DFT results

alpha-bismuth monoiodide, started as C2/m (form 2) / r2SCAN+D3(BJ) (remark: doubtful: it includes the strain energy of another functional's geometry) / ΔH_f -0.5 eV per atom
NiPtSi2 (Pmn21, #31) / DFT-LDA (remark: doubtful: it includes the strain energy of another functional's geometry) / ΔH_f -0.6 eV per atom
SSeSn2 (Fd-3m, #227) / DFT (PBE) / ΔH_f -0.4 eV per atom
AlB3N2P2 (P3m1, #156) / DFT (PBEsol) / ΔH_f -0.6 eV per atom
copper antimony diselenide (R3m, #160) / SevenNet-l3i5 (machine-learned potential) / ΔH_f -0.1 eV per atom [lab value: CuSbSe2 (Pnma): formation enthalpy -98.49 kJ/mol (powder, 298 K, EMF)]
AlCuPt (I4mm, #107) / PET-OMat-S (machine-learned potential) / ΔH_f -0.6 eV per atom
GeHf3O8 (R3m, #160) / AM05 / ΔH_f -2.8 eV per atom
O6PbSrTa2 (P4/mmm, #123) / DFT (r2SCAN) / ΔH_f -2.7 eV per atom
BiCuTe2 (Pnma, #62) / DFT (PBEsol) / ΔH_f -0.1 eV per atom [lab value: BiCuTe2 (phase not stated): formation enthalpy -61.3 kJ/mol, or -0.159 eV/atom (298 K, EMF)]
MgPbSe2 (R-3m, #166) / PET-OMAD-S (machine-learned potential) / ΔH_f -0.9 eV per atom
N3Nb2Ti (I4/mmm, #139) / DFT (PBEsol) / ΔH_f -1.5 eV per atom
Pb2HfTiO6 (I4mm) / DFT (r2SCAN) / ΔH_f -2.7 eV per atom
TiZr2TaSe8 (C2/m) / DFT (PBEsol) (remark: doubtful: it includes the strain energy of another functional's geometry) / ΔH_f -1.1 eV per atom
Cd4Mg2S3Se3 (P3m1) / DFT (PBE) (remark: doubtful: it includes the strain energy of another functional's geometry) / ΔH_f -0.9 eV per atom
SnGe7Si4 (P3m1) / rev-vdW-DF2 (remark: doubtful: it includes the strain energy of another functional's geometry) / ΔH_f 0.1 eV per atom
titanium ditelluride, ultrathin sheet / SevenNet-0 (machine-learned potential) / ΔH_f -0.8 eV per atom
O2SnZn (R3m, #160) / DFT-LDA (remark: doubtful: it includes the strain energy of another functional's geometry) / ΔH_f -1.3 eV per atom
C3Ge3Si5Ta (P3m1, #156) / DFT (PBE) / ΔH_f 0.3 eV per atom
rutile germanium dioxide (P42/mnm, #136) / DFT (PBEsol) (remark: doubtful: it includes the strain energy of another functional's geometry) / ΔH_f -1.8 eV per atom [lab value: formation enthalpy -580.1 kJ/mol (298.15 K)]
SiTiV (R3m, #160) / PET-OMat-S (machine-learned potential) / ΔH_f -0.1 eV per atom
Au2FeO4Sc (C2/m, #12) / DFT (PBEsol) (remark: doubtful: it includes the strain energy of another functional's geometry) / ΔH_f -1.5 eV per atom
O4RuTa (Cmmm, #65) / DFT-LDA / ΔH_f -2.3 eV per atom
AlGaNP (P3m1, #156) / PBE+D3(BJ) / ΔH_f -0.5 eV per atom
CoNiSi2As2 (R3m) / DFT (r2SCAN) (remark: doubtful: it includes the strain energy of another functional's geometry) / ΔH_f -0.1 eV per atom
Al4CoPt (P4/mmm, #123) / DFT (PBEsol) / ΔH_f -0.5 eV per atom
C3NbTaTi (Pm, #6) / WC (remark: doubtful: it includes the strain energy of another functional's geometry) / ΔH_f -0.8 eV per atom
LaTiAl2O6 (P4/nbm) / MACE-MPA-0 (machine-learned potential) / ΔH_f -3.0 eV per atom
Al2CuRu (Cmmm, #65) / DFT (PBE) (remark: doubtful: it includes the strain energy of another functional's geometry) / ΔH_f -0.2 eV per atom
O6Pb2TiZr (P4mm, #99) / DFT (PBE) (remark: doubtful: it includes the strain energy of another functional's geometry) / ΔH_f -2.4 eV per atom
Ca2CdSb (Amm2, #38) / PBE+D3(BJ) (remark: doubtful: it includes the strain energy of another functional's geometry) / ΔH_f -0.7 eV per atom
Ag2CoS4Sn (Fmm2, #42) / SCAN (remark: doubtful: it includes the strain energy of another functional's geometry) / ΔH_f -0.3 eV per atom
BiO6Sr2Ta (Amm2, #38) / DFT (PBE) (remark: doubtful: it includes the strain energy of another functional's geometry) / ΔH_f -2.4 eV per atom